DFT results

Crystal  Space group  System  Functional  Remark  Result  measured
xenotime-type LuPO4  -  -  r²SCAN+rVV10  -  volume 11.3 Å³ per atom  volume = 11.44 Å³/atom (298 K, diffraction)
Ca2SnO4  Pbca, #61  -  TASK  -  theoretical Eg,dir^TASK − Eg,fund^TASK 0.01 eV  -
DyCu2Si2(1 0 3)  I4/mmm, #139  slab: large  r2SCAN  -  E_ads(H) from r2SCAN -0.313 eV; CO adsorption energy (r2SCAN) -0.93 eV; r²SCAN adsorption energy difference ΔE_H − ΔE_CO 0.61 eV  -
Ca4TbO(BO3)3  Cm, #8  -  HSE06  4f levels left out  theoretical electronic band gap 6.23 eV  -